Calculated properties

compound	space group	system	experiment	theory	remark	result
tetragonal Ag1 Br1	No. 136	-	Ag1 Br1 (Fm-3m): highest zone-centre phonon = 79 cm⁻¹ (290 K, far-infrared reflection)	GGA-PBEsol	without LO-TO splitting	highest zone-center phonon frequency 154 cm⁻¹
rhombohedral F6 Pb1 Pd1	No. 148	-2% equibiaxial strain in (0001)	-	r²SCAN	doubtful: two programs disagree under PBEsol	lattice constant a 5.203 Å; lattice constant c 15.44 Å; strain normal to the (0001) plane 1.764 %
tetragonal Hg1 Mg1 S2	No. 122	-	-	r²SCAN	-	static dielectric constant 11.9
Z-phase TaCrN	-	-	-	HISS	without LO-TO splitting	highest zone-center phonon frequency 636 cm⁻¹
Ir6Zn3ZrAl2	Immm	-0.75% biaxial strain in the (100) plane	-	GGA-PBEsol	-	density of states within about 0.4 eV of the Fermi level 0.240 states/eV per atom; energy relative to the unstrained cell 2.129 meV/atom; mean in-plane stress, positive in tension -3.344 GPa
orthorhombic Ge1 Si2 Sn1	No. 42	+1.5% uniaxial deformation along [001], cell otherwise fixed	-	r²SCAN	-	energy relative to the unstrained cell 1.946 meV/atom; uniaxial stress, positive in tension 1.740 GPa
monoclinic Al5 Ti1	No. 8	-	-	LDA	doubtful: it includes the strain energy of another functional's geometry	formation energy -0.17 eV per atom
tetragonal I1 In3 O4	No. 123	-	-	HSE	doubtful: it includes the strain energy of another functional's geometry	formation energy -1.14 eV per atom